low-temperature Ru2Ge3 / r²SCAN+rVV10 / volume: 15 Å3/atom; vs lab value: volume 14.68 Å³/atom (diffraction)